Calculations on LuIn2Ge (P4/mmm) with PW91 yield a volume of 22.9 Å³/atom.

With r2SCAN+D3(BJ)-ATM, we obtain for 1T-HfS2 (P-3m1) (+1% uniaxial strain along [1-100]) a static dielectric constant of 25.4. In experiments on unstrained HfS2 (CdI2 type, P-3m1), the static permittivity is 23.1 (in the basal plane, 298 K, from oscillator fit to reflectance, infrared reflectance).

Calculations on ZrTiSi2 (Pmn21) with PET-OMat-S (machine-learned potential) yield a formation energy of -0.84 eV/atom.

With PBE, we obtain for Mn₃Fe₄Co (C2/m, #12) ([100] axis strained uniaxially by +2%) a density of states within about 0.2 eV of the Fermi level of 0.978 states/eV per atom, a spin polarisation near the Fermi level of 48.46 % and a largest spin moment on one atom of 2.367 μB.

Calculations on In₅GaAs₆ (P4̄m2, #115) (at 1 GPa) with r2SCAN yield a change in volume of -1.597 %.

Calculations on Ga5P3Sb2 (R3m) with PBEsol yield a volume of 23.3 Å³/atom.

Calculations on B₂NAs (P6̄m2, #187) with r2SCAN+rVV10 yield a volume of 13.5 Å³/atom.

With r2SCAN+D4, we obtain for B₂Te₅ (I4/m, #87) (remark: without LO-TO splitting) a highest zone-center phonon frequency of 637 cm-1.

With PET-OMAD-S (machine-learned potential), we obtain for LiPtCdGa (F4̄3m, #216) a formation energy of -0.50 eV/atom.

Calculations on Cu₂Ti₃TeP₆O₂₄ (R3, #146) ((0001) in-plane biaxial strain of +3%, no out-of-plane cell relaxation) with PBEsol yield an energy relative to the unstrained cell of 18.37 meV/atom and a mean in-plane stress, positive in tension of 7.117 GPa.

Calculations on Pb₇S₂Se₅ (C2/m, #12) with PET-MAD-S 1.6 (machine-learned potential) yield a lowest optical phonon at the zone centre (negative if imaginary) of 30.38 cm⁻¹.

With PBE, we obtain for ScInN₂ (P4/mmm, #123) a volume of 12.3 Å³/atom.

Calculations on Ca₂V₂O₅ (Pbam, #55) ([100] axis strained uniaxially by +2.4%) with PBE (remark: not the ground state) yield a lattice constant a of 5.425 Å, a lattice constant b of 10.34 Å, a lattice constant c of 3.865 Å, a density of 4.013 g/cm³, a mean distance to the nearest neighbour of 2.034 Å and a shortest distance from O to its first shell of neighbours of 1.933 Å.

Calculations on TaNbN₂ (P321, #150) ([11̄00] axis strained uniaxially by -0.75%) with SevenNet-l3i5 (machine-learned potential) yield a volume of 11.7 Å³/atom.

Calculations on YLuN₂ (P4/mmm, #123) with PBE yield a volume of 14.2 Å³/atom.

With GFN1-xTB (tight binding), we obtain for In3AlGa2N6 (P31m) a volume of 14.9 Å³/atom.

With HSE06@PBE, we obtain for SiCO₄ (Cmmm, #65) (at 8 GPa) a calculated band gap of 4.08 eV.

Calculations on Ge3Sn (P-4m2) with vdW-DF yield a volume of 29.2 Å³/atom.

With PBE, we obtain for B2 ruthenium aluminide (Pm3̄m, #221) (uniaxially strained by +2.4% along [110], zero transverse strain) a density of states within about 0.2 eV of the Fermi level of 0.830 states/eV per atom, a mean Fermi velocity of 5.317 10⁵ m/s, an energy relative to the unstrained cell of 8.342 meV/atom and a uniaxial stress, positive in tension of 7.893 GPa.

With optB88-vdW, we obtain for CdMn₂GeO₆ (P3̄m1, #164) a net magnetic moment of 0.67 μB/atom.

With PET-OMat-S (machine-learned potential), we obtain for Zr₄CN₃ (Pm3̄m, #221) a longitudinal speed of sound in a polycrystal of 7.863 km/s, a transverse speed of sound in a polycrystal of 4.604 km/s and an elastic Debye temperature of 657.4 K.

With MEAM (force field), we obtain for MnFe₂Ni₉ (P3̄m1, #164) an elastic constant C44 of 73.51 GPa.

With PBE, we obtain for 2H-cuprous aluminate (P6₃/mmc, #194) a calculated band gap of 1.82 eV.

Calculations on SrPb₃ (Pm3̄m, #221) ((001) plane strained biaxially by -2%) with r2SCAN yield a volume of 30.8 Å³/atom. When unstrained SrPb3 (P4/mmm) is measured, the volume is 30.84 Å³/atom (diffraction).

With SevenNet-l3i5 (machine-learned potential), we obtain for CaH₁₂O₆I₂ (P321, #150) a lowest optical phonon at the zone centre (negative if imaginary) of 41.65 cm⁻¹.

Calculations on A15 Zr3Au (Pm-3n) (+2% biaxial strain in the (110) plane, other dimensions held) with EAM (force field) yield an energy relative to the unstrained cell of 11.95 meV/atom and a mean in-plane stress, positive in tension of 4.011 GPa.

Calculations on indium antimonide-IV (Cmcm, #63) ([001] axis strained uniaxially by +1.6%) with MACE-MPA-0 (machine-learned potential) (remark: doubtful: it relaxed to a cell whose proportions differ from the given one's by over 8%) yield a volume of 29.7 Å³/atom. In the lab, unstrained InSb (F-43m) shows a volume of 33.85 Å³/atom (diffraction).

With revPBE, we obtain for TaNbSe₈ (P422, #89) a density of states at the Fermi level of 0.249 states/eV per atom.

Calculations on CrTiNbN₃ (P3̄m1, #164) (uniaxially strained by +3.6% along [0001], zero transverse strain) with PET-OMat-S (machine-learned potential) yield an energy relative to the unstrained cell of 11.76 meV/atom and a uniaxial stress, positive in tension of 10.81 GPa.

Calculations on ZrVSi₄ (P2/c, #13) with SevenNet-0 (machine-learned potential) yield a volume of 14.7 Å³/atom.

With HSE06+D3(BJ), we obtain for CdZnSn2O6 (R3) a calculated smallest direct gap of 2.835 eV.

Calculations on TaMo₃S₅Se₃ (P3m1, #156) ((0001) plane strained biaxially by +3%) with r2SCAN+D3(BJ) yield a volume of 20.2 Å³/atom.